{"formula": "rock-salt YS", "sg": "Fm-3m", "case": "He in an interstitial position", "xc": "DFT-r2SCAN", "change in the cell's net magnetic moment due to a single helium interstitial [Bohr magnetons]": 0.00}
{"formula": "orthorhombic MgSiN2", "sg": "Pna21", "xc": "DFT-HSE06", "calculated smallest direct band-gap energy Eg,dir [eV]": 6.00, "density ρ [g/cm³]": 3.16, "decomposition energy (negative if stable) [meV/atom]": -215, "measured": "density = 3140 kg/m³ (ceramic, 300 K); MgSiN2 (Pna21): smallest direct gap = 6.35 eV (film, optical transmittance)"}
{"formula": "Ca2Rh12Ge7", "sg": "P-6", "xc": "DFT-r2SCAN", "enthalpy of formation [eV per atom]": -0.67}
{"formula": "CaCdSn2As4", "sg": "I-4", "xc": "r2SCAN+rVV10", "B0 [GPa]": 50}
{"formula": "epsilon-FeSi", "sg": "P2_13", "xc": "r2SCAN+rVV10", "enthalpy of formation [eV per atom]": -0.30, "measured": "formation enthalpy = -80.3 kJ/mol (298 K)"}
{"formula": "alpha-KNO3", "sg": "Pnma", "xc": "r2SCAN+rVV10", "G-modulus [GPa]": 10, "modulus of elasticity in tension [GPa]": 27, "measured": "shear modulus = 7.17 GPa, Young's modulus = 18.9 GPa"}
{"formula": "Fe5Co6Ga", "sg": "Immm", "xc": "OFR2", "magnetic moment per atom [μB per atom]": 1.99}
{"formula": "ZrPt", "sg": "Cmcm", "xc": "r2SCAN+rVV10", "enthalpy of formation [eV per atom]": -1.19, "measured": "formation enthalpy = -190 kJ/mol, or -0.99 eV/atom"}
{"formula": "Nb2MoRu", "sg": "Fm-3m", "xc": "DFT-r2SCAN", "volume [Å3/atom]": 16.2}
{"formula": "Li2CdGeSe4", "sg": "Pmn2_1", "xc": "r2SCAN+rVV10", "G-modulus [GPa]": 14, "modulus of elasticity in tension [GPa]": 38}
{"formula": "Pb3(PO4)2", "sg": "C2/c", "xc": "DFT-r2SCAN", "density ρ [g/cm³]": 6.80, "decomposition energy (negative if stable) [meV/atom]": -18, "energy of cohesion [eV per atom]": 4.99, "measured": "density = 7.45 g/cm³"}
{"formula": "chalcopyrite ZnGeAs2", "xc": "r2SCAN+rVV10", "B0 [GPa]": 73}
{"formula": "Sc3Se4", "sg": "Cmmm", "xc": "r2SCAN+rVV10", "B0 [GPa]": 69}
{"formula": "YScO2(O2)", "sg": "Cm", "xc": "DD-r2SCANH with spin-orbit coupling", "bandgap difference (lowest direct − fundamental, DD-r2SCANH) [eV]": 0.21}
{"formula": "HfZr4N5", "sg": "I4/m", "case": "neutral missing N atom, N-rich", "xc": "DFT-r2SCAN", "E_f [eV]": 3.45}
{"formula": "MgZr6Sn", "sg": "P-6m2", "xc": "DFT-PBEsol", "volume [Å3/atom]": 21.6}